| Formula | Space group | System | Functional | Remark | Result | observed |
|---|---|---|---|---|---|---|
| hexagonal ordered TaRhGa0.5Al0.5 | P-6m2, No. 187 | - | MACE-MPA-0 (machine-learned potential) | - | volume 15.4 Å^3/atom | - |
| Rb2KNb3O9 | P3m1 | at 12 GPa | PET-OMat-S+D3(BJ) (machine-learned potential) | - | volume 12.6 Å^3/atom | - |
| AsSe | C2/c | at 4.5 GPa | vdW-DF-C09 | - | volume 22.7 Å^3/atom | AsSe (P21/c) at ambient pressure: volume 26.63 Å³/atom (diffraction) |
| rhombohedral HfZr7C4As | R3m, No. 160 | - | DFT (PBEsol) | - | calculated E_g 0.00 eV | - |
| Bi3S4 | R-3m | - | vdW-DF3-opt2 | - | formation energy -0.40 eV atom⁻¹ | - |
| trigonal NaRuS2 | P-3m1, No. 164 | - | hybrid DFT (HSE06) | doubtful: a missing or small moment may come from starting with too little spin, or none | calculated E_g 0.00 eV | - |
| hexagonal CeZnIn | P63/mmc, No. 194 | +2.25% biaxial strain in the (11-20) plane | HSEsol | - | calculated E_g 0.00 eV | - |
| La2NiCuGe2 | P-6m2 | - | BEEF-vdW | - | calculated E_g 0.00 eV | - |
| Ca2UCdO6 | Fm-3m | - | DFT (r2SCAN) | - | volume 15.1 Å^3/atom | - |
| orthorhombic Cu2Au3Sb | Cmmm, No. 65 | - | DFT (r2SCAN) | without LO-TO splitting | maximum zone-center phonon frequency (no LO-TO splitting) 142 cm-1 | - |
| monoclinic CrSbS2 | C2/m, No. 12 | - | HSE12s | - | calculated E_g 0.00 eV | - |
| tetragonal ordered Mg0.5Cd0.5Y3Al2 | P4/mmm, No. 123 | - | HSE12 | - | volume 24.3 Å^3/atom | - |
| Li2ZrF6 | P-31m | - | hybrid DFT (HSE06) | - | calculated E_g 9.15 eV | - |
| MoMn2Al5 | I4/mmm | -4.5% uniaxial strain along [100] | DFT (r2SCAN) | - | unit cell dimension c 15.59 angstrom; ρ 5.046 g/cc; mean NN distance 2.600 angstrom; shortest Al–neighbor distance in the first coordination shell 2.567 angstrom; maximum first-shell Al–neighbour separation r_max 2.874 angstrom; average transverse strain 1.881 % | - |
| hexagonal elemental tin | P63/mmc, No. 194 | - | PET-OMat-S (machine-learned potential) | - | Voigt–Reuss–Hill shear modulus 18.29 GPa; aggregate Young's modulus Y (VRH) 46.69 GPa; stiffness matrix element C11 61.75 GPa; stiffness matrix element C12 26.29 GPa; stiffness matrix element C13 17.24 GPa; stiffness matrix element C33 68.58 GPa | Sn (I41/amd): shear modulus 20.8 GPa (polycrystal, rolled); Sn (β, I41/amd): Young's modulus 50 GPa |
| BaSrPb2Te4 | P2/m | - | SOGGA | - | hole effective mass (harmonic mean over directions) 0.310 m_0; Voigt–Reuss–Hill shear modulus 20.88 GPa; aggregate Young's modulus Y (VRH) 53.27 GPa; Hill-averaged Poisson ratio 0.276; isotropic aggregate V_P 3.183 km s⁻¹ | - |